When RaTcO3 (space group P63/mmc) is calculated with DFT (r2SCAN), the volume is 14 Å³ per atom.
When a Ga6ON5(0001) slab (space group P3m1) is calculated with DFT (PBEsol), the surface energy is 0.4 J/m².
We ran DFT (PBEsol) on CsSr2LaNi8P8 (space group P4/nmm) and found that its formation energy is -0.8 eV per atom.
We ran r2SCAN+rVV10 on Zr3Co3CuSnBi2 (space group Imm2) and found that its volume is 18 Å³ per atom.
When Sr2ZnAs2 (space group Ibam) (temperature: 600, bands: hse06, carriers: holes, doping: 19) is calculated with perturbation theory (r2SCAN), the electronic permittivity, as AMSET was given it is 8.7.
When the (310) surface of La4AlS3 (space group Pm-3m) is calculated with DFT (PBEsol), the surface energy is 0.9 J/m².
We ran hybrid DFT (HSE06) on Y2ZnGaGeAsO2 (space group R3m) and found that its least vertical distance from the electrons' band to the next, near its edge, in HSE06, up to 5 eV is 0.46 eV and its limited density-of-states mass of the electrons in HSE06 is 0.38 mₑ.
When Mg2MnCu3Sb3 (space group Imm2) is calculated with DFT (r2SCAN), the density is 6.27 g/cm³, the energy above competing phases is 12 meV/atom, the cohesive energy is 3.15 eV/atom and the states at Fermi level is 0.10 per eV per atom.
We ran AMSET without the carriers' screening of phonons (r2SCAN's bands fitted to HSE06's, with spin-orbit coupling) on ZnSb2 (space group P41212) (temperature: 600, bands: hse06, carriers: electrons, doping: 19) and found that its rate at which polar phonons scatter electrons in the pure crystal at 600 K is 13.7 per ps and its Seebeck coefficient with 10¹⁹ electrons per cm³ at 600 K by AMSET is -486 μV/K.
We ran DFT (r2SCAN) on BaCdPbP2 (space group R-3m) and found that its bulk modulus is 40 GPa.
When a Ba8Pt3Cu(0001) slab (space group R-3m) is calculated with r2SCAN+rVV10, the work function is 2.6 eV.
When the (331) surface of VTcTe (space group F-43m) is calculated with r2SCAN+rVV10 (remark: may be polar), the surface energy is 1.5 J/m².
We ran DFT (r2SCAN) on MgTiO2F2 (space group Cmmm) and found that its volume is 11 Å³ per atom.
We ran r2SCAN with independent particles and HSE06's gap on GaN3 (space group P-43m) and found that its Abbe number is 11.4, its spread of the onset of absorption between polarisations is 0.00 eV, its electronic permittivity by independent particles is 1.66, its limiting solar efficiency of a film 500 nm thick is 0.0 % and its absorption coefficient at 589 nm is 0.00 per μm.
When CuMoO4 (space group P-1) is calculated with r2SCAN+U, the shear modulus is 34 GPa and the Young's modulus is 91 GPa.
We ran r2SCAN+rVV10 on the (03-1) surface of CdGa3SnP5 (space group P1) and found that its surface energy is 1.0 J/m².
We ran DFT (r2SCAN) on ZrNbC2 (space group P4/mmm) and found that its formation energy is -0.8 eV per atom.
We ran HSE06 with spin-orbit coupling on bismuth metasilicate (space group Cmc21) and found that its excess of the least direct gap over the band gap with spin-orbit coupling in HSE06 is 0.06 eV.
When litharge (lead(II) oxide) is calculated with hybrid DFT (HSE06), the theoretical least direct gap is 3.23 eV. In experiments on it, the smallest direct gap is 2.84 eV (300 K, optical absorption).
We ran DFT (r2SCAN) on TiCo4In11 (space group P2/m) (remark: the magnetic order is undecided) and found that its magnetic moment is 0.0 μB per atom.
We ran hybrid DFT (HSE06) on zinc cyanamide (space group I-4m2) and found that its theoretical band gap is 4.3 eV. Measurements on ZnCN2 (I-42d) find a band gap of 4.32 eV (indirect gap).
When a HfZrO(0001) slab (space group P31m) is calculated with DFT (r2SCAN), the surface energy is 1.7 J/m².
When HfNb6Mo5 (space group P-3m1) is calculated with DFT (r2SCAN), the magnetic moment is 0.0 μB per atom.
We ran r2SCAN+D4 on AsP (space group P3m1) and found that its shear modulus is 23 GPa and its Young's modulus is 55 GPa.
We ran DFT (r2SCAN) on KGeB6 (space group Cmce) and found that its magnetic moment is 0.0 μB per atom.
When Ga3Al3O8 (space group R3m) is calculated with DFT (r2SCAN), the density is 4.53 g/cm³ and the cohesive energy is 5.60 eV/atom.
We ran DFT (r2SCAN) on Mg2Ir3Ge5 (space group I-43m) and found that its density is 9.80 g/cm³, its energy above competing phases is 19 meV/atom, its cohesive energy is 4.80 eV/atom and its states at Fermi level is 0.22 per eV per atom.
When FeCoNi2 (space group F-43m) is calculated with DFT (r2SCAN), the bulk modulus is 202 GPa.
When Al2Ti2SnSi2O13 (space group P312) is calculated with DFT (r2SCAN), the bulk modulus is 188 GPa.
When Hf3Al4C6 (space group R-3m) is calculated with DFT (r2SCAN), the shear modulus is 151 GPa and the Young's modulus is 363 GPa.
When SrNb2Si4O14 (space group Pc) is calculated with DFT (r2SCAN), the bulk modulus is 86 GPa.
We ran phonons at Γ and the response to a field (r2SCAN+rVV10) on CsGaSb4 (space group Pnma) (temperature: 600, bands: hse06, carriers: electrons, doping: 19) and found that its static permittivity, as AMSET was given it is 11.9 and its polar phonon's effective energy is 12 meV.